GGA-PBEsol run on (11-20) ClMg2P surface (space group P3m1), 7.9 Å thick film finished: E_vac − E_CBM = 3.55 eV
HSE06@PBE run on (10-10) wurtzite cadmium monosulfide surface, 7.3 Å thick film finished: E_vac − E_CBM = 4.16 eV; vs experimental value: CdS (P63mc): electron affinity = 4.8 eV (single crystal, photoemission)
GGA-PBEsol run on (11-20) Al2As2GaSb surface (space group P3m1), 8.3 Å thick film finished: E_vac − E_CBM = 4.22 eV
r²SCAN run on (100) α-potassium acid fluoride surface, 11.2 Å thick film finished: E_vac − E_CBM = 0.86 eV